Simulation summary

(11-20) ordered Ba0.5Sr0.5Se0.5Te0.5 surface (R3m), 9.3 Å thick film by PBEsol => electron affinity 2.4 eV
manganese silver aluminum sulfide Mn2Ag2AlS6 (C2/m), (110) slab, 9.7 Å thick film by r2SCAN => electron affinity 5.5 eV
CoSn$_2$ (cobalt distannide) (I4/mcm), Na incorporated on the Co sublattice, 1-in-8 replacement by HSE06 => substitution energy 1.0 eV
YCrO4F (C2/m), neutral chromium vacancy (V_Cr), relative to the pure elements, supercell of 28 atoms by PBEsol => defect formation energy 9.7 eV
calcium copper phosphide CaCuP2 (Cmcm), (100) slab, 10.2 Å thick film by HSE06 (remark: doubtful: it includes the strain energy of another functional's geometry) => surface energy 0.9 J/m2
Al2Si2O7 (C2/m) by vdW-DF3-opt2 (remark: doubtful) => hole mass (harmonic mean over directions) 2.359 m_e
MgCd2S2Te (Cm) by r²SCAN-L => volume 28 Å³/atom
nickel silver boride Ni7AgB4 (Immm), close dopant pair by SCAN+rVV10 => density of states within about 0.4 eV of the Fermi level 0.556 states/eV per atom
ordered Sr0.7Ca0.3 (P-1), barium substituting for strontium (Ba_Sr) (site 2 of 4), 1 out of 21 by r2SCAN => density of states within about 0.4 eV of the Fermi level 1.188 states/eV per atom
Ir-Ag-Cu-Al compound IrAg2CuAl4 (P3m1), (11-20) slab, 6.3 Å thick film by r2SCAN (remark: doubtful: the cells may differ in a second way, such as a distortion that only some of them made, so their differences needn't come from the stated change) => surface energy 1.4 J/m2
MgZnSSe (Cm), Cu substituting for Zn (next to 1 S and 3 Se), 1 in 8 by PBEsol (remark: doubtful) => net spin moment of the cell 0.102 μB, largest spin moment on one atom 0.035 μB
indium selenide In3Se4, nanosheet by HSE06 => work function 5.1 eV
(100) tetragonal Sr2FeMoO6 surface (I4/m), 5.5 Å thick film by r2SCAN => ionization energy 3.0 eV
perovskite LaTiO3 (Pnma), strontium substituting for lanthanum (Sr_La), 1 out of 8 by HSE06 => density of states within about 0.4 eV of the Fermi level 0.308 states/eV per atom
silver aluminum sulfide AgAlS2 (P3m1), tin substituting for sulfur (Sn_S) (4-fold site), 1 out of 18 by r2SCAN => calculated widest gap near the Fermi level 0.380 eV, calculated gap between filled and empty levels 0.198 eV; vs experimental value: AgAlS2 (I-42d): band gap 3.19 eV (the energy of the direct band-edge exciton, at 300 K, by thermoreflectance spectroscopy, on a single crystal)
MgCd3S3Se (Cm), (010) surface, 6.2 Å film by PBEsol => calculated band gap 2.0 eV
Sc4Au3In (R-3m) by PBEsol => density of states within about 0.4 eV of the Fermi level 0.851 states/eV per atom
V-Rh-Al compound VRh6Al (P4/mmm) by AM05 => density of states within about 0.4 eV of the Fermi level 0.855 states/eV per atom
ordered InAl0.5Ga0.5Se3 (P1) by LDA (remark: doubtful: it includes the strain energy of another functional's geometry) => energy of mixing from InGaSe3 and InAlSe3 in the Cc structure 0.387 meV/atom
Y-Rh-Pd compound Y6Rh5Pd (Cmmm) by PBEsol => volume 20 Å³/atom
LaTlSSe (R3m), (11-20) surface, 4.3 Å film by HSE06 => calculated smallest direct gap 3.167 eV
Ge2Si7C (Imm2), tin substituting for germanium (Sn_Ge) (next to 2 C and 2 Si), 25% Sn substitution by r²SCAN+rVV10 => calculated gap between filled and empty levels 0.000 eV
lanthanum platinum arsenide LaPtAs (P-6m2), (11-20) slab, 8.7 Å thick film by PET-OMat-S (machine-learned potential) => surface energy 1.1 J/m2
Bi2Sb4S4Te5 (Cm), nanosheet, 1 monolayer by HSE06+D3(BJ) => electron affinity 4.5 eV